Computed values

crystal & symmetry & system & method & volume [Å³/atom] & expt. \\
\hline
Ag2HgSiTe4 & I-42m & - & HSE06 & 31.7 & - \\
NbNi2Zn3 & P4/mmm, no. 123 & - & HSE06 & 13.2 & - \\
BaAu2GaGe & F222, no. 22 & - & PET-OMat-S (machine-learned potential) & 24.1 & - \\
ordered Mg0.5Cd0.5O & R3m, no. 160 & - & LDA & 13.4 & - \\
WIr3O8 & R-3, no. 148 & - & PET-MAD-S 1.6 (machine-learned potential) & 9.9 & - \\
B2Al2NP3 & C2, no. 5 & - & r²SCAN & 13.3 & - \\
W6B3C & Amm2, no. 38 & - & PBEsol & 11.3 & - \\
Sc2Te2S & C2/c, no. 15 & - & r²SCAN & 26.6 & - \\
Sc3Sb2S & P-3m1, no. 164 & - & HSE06 & 22.4 & - \\
KRbMgZn2Se4 & Cm, no. 8 & - & PBEsol & 25.1 & - \\
Sc4P3S & Cmmm, no. 65 & - & PBEsol & 17.8 & - \\
TiTa2B4 & Immm, no. 71 & - & HSEsol & 9.9 & - \\
Ni2AuGa & Fm-3m, no. 225 & - & GAM & 13.6 & - \\
MnGa & P213, no. 198 & at 5 GPa & r²SCAN & 13.8 & - \\
Mo2SnS2Se4 & P3m1 & - & r²SCAN+rVV10 & 21.9 & - \\
Cd2Zn5S5Te2 & R3m & - & r²SCAN & 23.7 & - \\
ordered Ge0.375Si0.625 & P-4m2, no. 115 & +2.4% biaxial strain in the (110) plane & PET-OMat-S (machine-learned potential) & 22.2 & - \\
NbNi5 & F-43m, no. 216 & - & r²SCAN & 11.6 & - \\
Ba2SbAs3Bi2 & P1 & - & r²SCAN & 33.5 & - \\
BaMg3Te4 & P4/mmm, no. 123 & - & r²SCAN & 31.8 & - \\
MgHgGe2As3P & P1 & - & HISS & 23.8 & - \\
MgSc4C2S & P-6m2 & - & PBEsol & 17.1 & - \\
ordered In0.25Al0.75Sb & P3m1, no. 156 & +1% biaxial strain in the (11-20) plane & PET-OMat-S (machine-learned potential) & 32.2 & - \\
AgCN & P6mm & - & PBEsol+D3(BJ) & 15.4 & - \\
Y2AuGe & Amm2, no. 38 & - & HSE06 & 23.8 & - \\
Ti4RhPd & P4/mmm, no. 123 & - & WC & 15.3 & - \\
ordered Mg0.5Hg0.5S & C2/m, no. 12 & - & PET-OMat-S (machine-learned potential) & 24.9 & - \\
Ti2W & I4/mmm & - & PBEsol & 16.0 & - \\
LuLaO2 & R-3m, no. 166 & - & r²SCAN+rVV10 & 14.8 & - \\
PdPtNi2GeSi & P4mm, no. 99 & -1.6% uniaxial strain along [110] & r²SCAN+rVV10 & 12.8 & - \\
fcc copper & - & -1% uniaxial strain along [001] & r²SCAN & 11.4 & unstrained Cu (Fm-3m): volume 11.81 Å³/atom (diffraction) \\
MoVS2Se2 & P3m1, no. 156 & at 1 GPa & BEEF-vdW & 19.5 & - \\